First-principles data

[HSEsol] SrAgP (P63/mmc): heat of formation = -0.86 eV per atom
[r²SCAN+D4] SbBr₄Cl (P1̄): heat of formation = -0.53 eV per atom
[DFT (r2SCAN)] CsRbPt (Pnma): heat of formation = -0.08 eV per atom
[r²SCAN+rVV10] Ba₂MoO₅ (Pnma): heat of formation = -2.88 eV per atom
[DFT (r2SCAN)] LiEuGaS₃ (C2/m): heat of formation = -1.42 eV per atom
[DFT-PBE] antiperovskite Ce₃InN: heat of formation = -0.82 eV per atom
[DFT (r2SCAN)] LaAuO₂F₂ (C2/c): heat of formation = -2.31 eV per atom
[DFT (r2SCAN)] Li₃MnO₄ (Pmn2₁): heat of formation = -2.07 eV per atom
[r²SCAN+rVV10] Cs₂BeSiO₄ (Cm): heat of formation = -2.63 eV per atom
[DFT-PBE] RbBiTe2 (R-3m): heat of formation = -0.62 eV per atom
[DFT-PBEsol] Tl₂Hg₃S₄ (P3m1): heat of formation = -0.20 eV per atom
[DFT (r2SCAN)] Sr₂Ca₂Bi₂O (I4/mmm): heat of formation = -1.78 eV per atom
[DFT (r2SCAN)] SrAl₂SiN₄ (Pc): heat of formation = -1.24 eV per atom
[DFT (r2SCAN)] Li₄Ga₃H₁₂(BH₄) (Pm): heat of formation = -0.19 eV per atom
[DFT-PBE] UPtGe (Pnma): heat of formation = -0.63 eV per atom
[DFT (r2SCAN)] Ni₂BeH (I4̄m2): heat of formation = -0.20 eV per atom
[r²SCAN+rVV10] NaLuO2 (C2/c): heat of formation = -3.11 eV per atom
[r²SCAN+U] YFeO₃ (P6₃/mmc): heat of formation = -2.83 eV per atom
[r²SCAN+rVV10] BiSeBr (Pnma): heat of formation = -0.63 eV per atom
[DFT (r2SCAN)] Co₄BP₃ (Pm): heat of formation = -0.39 eV per atom
[hybrid DFT (HSE06)] BaSO4 (Fm-3m): heat of formation = -2.06 eV per atom; vs measured: BaSO4 (barite, Pnma): formation enthalpy = -1465 kJ/mol (298 K)
[r²SCAN+U] NiFeAlO₄ (Imma): heat of formation = -2.15 eV per atom
[DFT (r2SCAN)] AgInSn2S6 (I41/amd): heat of formation = -0.53 eV per atom
[r²SCAN+U] WICl₂ (Fdd2): heat of formation = -0.77 eV per atom
[r²SCAN+rVV10] EuI₂ (Pnma): heat of formation = -1.83 eV per atom; vs measured: EuI2 (P21/c): formation enthalpy = -574.6 kJ/mol (298 K, Knudsen effusion)
[r²SCAN+U] KTi2F7 (P4/m): heat of formation = -3.58 eV per atom
[r²SCAN+D4] Hg₄SeF₂ (Fmm2): heat of formation = -0.81 eV per atom
[HSE06+D3] BiCmBr₆ (R3): heat of formation = -1.25 eV per atom
[r²SCAN+U] InVF₃ (R3̄): heat of formation = -2.52 eV per atom
[DFT-PBE] In3TaS4 (I-43m): heat of formation = -0.59 eV per atom
[PBE+U] MgMnO₂(OH)₂ (Fdd2): heat of formation = -1.85 eV per atom
[DFT (r2SCAN)] KMn₂AsS (Cmmm): heat of formation = -0.94 eV per atom